DFT results

PET-OMAD-S (machine-learned potential) predicts that YBi₃Mo₄N₁₂ (space group C2) has a volume of 15.3 Å³/atom.

PBEsol gives Na₆AsPS₈ (space group Pm) (+2% uniaxial strain parallel to [001]) a volume of 26.3 Å³/atom.

PET-OMat-S (machine-learned potential) predicts that Cu₄Sn (space group R-3m) has a volume of 15.0 Å³/atom.

r²SCAN+SOC gives TiNiPtCu (space group Pmmm) (at 6 GPa) a volume of 12.7 Å³/atom.

revTPSS predicts that Ta₄Mo₃ (space group I4/mmm) (-2% uniaxial strain parallel to [100]) has a volume of 16.5 Å³/atom.

PBEsol gives ordered K₀.₅Na₀.₅TaO₃ (space group Amm2) a volume of 12.5 Å³/atom.

MACE-MPA-0 (machine-learned potential) predicts that KBe2BO3F2 (space group R-3c) has a volume of 12.8 Å³/atom. In the lab, it shows a volume of 11.75 Å³/atom (291 K, diffraction).

r²SCAN+D4 predicts that C₁₆H₁₅ (space group P-1) (at p = 0.5 GPa) (remark: doubtful: the cell isn't fully relaxed) has a volume of 8.4 Å³/atom.

PET-OMAD-S (machine-learned potential) gives Sr₂Zn₃Al (space group P-6m2) (-1% (11-20) biaxial strain) a volume of 24.3 Å³/atom.

PBEsol gives LaAgBiF (space group P4/nmm) a volume of 21.4 Å³/atom.

WC gives Ca₂CdSb₂ (space group Cmc2₁) a volume of 28.3 Å³/atom. Experiment gives Ca2CdSb2 (Pnma) a volume of 29.25 Å³/atom (120 K, diffraction).

TM predicts that Nb₄GaC₂As (space group P-6m2) (at p = 3 GPa) has a volume of 14.0 Å³/atom.

r2SCAN predicts that ordered GaAs₀.₄Sb₀.₆ (space group R3m) (+0.75% (0001) biaxial strain) has a volume of 26.7 Å³/atom.

HISS gives YCo₂NiGa₄ (space group R-3m) a volume of 14.6 Å³/atom.

HSE06 gives CaScAu (space group P-62m) a volume of 24.9 Å³/atom.

EAM (force field) predicts that FePd₂PtNi₄ (space group Pmmm) has a volume of 12.4 Å³/atom.